Ag₂O (silver(I) oxide) (Pnma) by MACE-MPA-0 (machine-learned potential) -> average volume per atom 14.8 Å3/atom; vs expt.: Ag2O (Pn-3m): volume = 17.98 Å³/atom (diffraction)
Cd2GeTe4 (I-42m) by PBEsol -> hole eff. mass (directional harmonic avg.) 0.213 m0, G_Hill 11.60 GPa, modulus of elasticity (Hill average) 30.13 GPa, second-order elastic constant C11 38.94 GPa, second-order elastic constant C12 12.81 GPa
TaCoAgAl (F4̄3m), in the TaRuAgAl lattice by PBEsol -> total magnetic moment per atom 0.00 μB per atom
CuGaSi₂O₆ (R3), biaxially strained by -2% in the (0001) plane by PBEsol -> average volume per atom 8.7 Å3/atom
cubic potassium hexafluoroaluminate, biaxially strained by -1% in the (001) plane by TASK -> calculated minimum direct band gap 10.44 eV
ordered GaP₀.₇₅Sb₀.₂₅ (I4̄2m) by HLE17 -> onset energy of strong light absorption (abs. coeff. 10/μm) 2.318 eV, reflectivity at 589 nm 33.80 %, index of refraction n for 589 nm light 3.759, Im(ñ) at 589 nm 0.251, index of refraction n for 193 nm light 1.405, Im(ñ) at 193 nm 2.511
GeHfO₃ (R3m) by r2SCAN -> average volume per atom 13.9 Å3/atom
Zn₅Sc₃ (Cmmm) by HSE06 -> calculated band gap Eg 0.00 eV
Cu₂Te₂Se (C2/m) by HSE06 (remark: doubtful: it includes the strain energy of another functional's geometry) -> enthalpy of formation 0.00 eV per atom
Nb10Ga7 (P-31m) by PET-MAD-S 1.6 (machine-learned potential) -> enthalpy of formation -0.39 eV per atom
Fe7Pt (Cmmm), -2% biaxial strain in the (010) plane by PBEsol -> average volume per atom 11.4 Å3/atom
chalcopyrite cadmium silicon arsenide, under uniaxial strain of +2% in the [001] direction by PBEsol -> hole eff. mass (directional harmonic avg.) 0.106 m0, ΔE vs. the undeformed cell 1.454 meV per atom, uniaxial normal stress (compression negative) 1.036 GPa
MgZnPbTiO6 (R3) by PET-OMat-S (machine-learned potential) -> lowest q = 0 optical phonon frequency ν_opt (minus sign if imaginary) 90.93 1/cm
AuCuGaAl (F4̄3m) by LDA -> calculated band gap Eg 0.00 eV
CaGe2P2 (R-3m) by r2SCAN -> a-axis length 3.820 Å, lattice parameter c 24.57 Å, density 3.967 g/cm^3, average nearest-neighbor distance 2.579 Å, shortest bond length from Ca to its first coordination sphere 2.909 Å, longest Ca bond length in the first coordination shell 2.909 Å
VRuFeIn (F4̄3m) by r2SCAN (remark: doubtful: a missing or small moment may come from starting with too little spin, or none) -> DOS within ~0.2 eV of EF 0.127 states/eV per atom, G_Hill 94.36 GPa, modulus of elasticity (Hill average) 247.5 GPa, second-order elastic constant C11 344.5 GPa, second-order elastic constant C12 156.1 GPa, second-order elastic constant C44 94.48 GPa
RbAsS₃ (Immm) by PET-MAD-S 1.6 (machine-learned potential) -> enthalpy of formation -0.62 eV per atom
W2Mo2SeTe7 (P3m1) by LDA+SOC -> calculated minimum direct band gap 0.410 eV
CsSbTe₂ (R3m) by PET-OMat-S (machine-learned potential) -> lowest q = 0 optical phonon frequency ν_opt (minus sign if imaginary) 41.94 1/cm
Na₂O (sodium oxide) (Fd3̄m), biaxially strained by -2% in the (111) plane by r2SCAN0 -> calculated band gap Eg 3.14 eV
Sc₂FeCo₃ (R3̄m) by PBEsol -> a-axis length 4.874 Å, lattice parameter c 11.41 Å, density 6.844 g/cm^3, average nearest-neighbor distance 2.494 Å, shortest bond length from Fe to its first coordination sphere 2.366 Å, longest Fe bond length in the first coordination shell 2.366 Å
full-Heusler ZrCo2Ga (Fm-3m) by LDA -> average volume per atom 13.0 Å3/atom
NaFe₂Sb₂ (I4/mmm) by PET-OMat-S (machine-learned potential) (remark: without LO-TO splitting) -> highest optical phonon frequency at Γ 240 1/cm
Co₂Ga₂Se₅ (P3̄m1), at a pressure of 3 GPa by v2-sregTM -> total magnetic moment per atom 0.22 μB per atom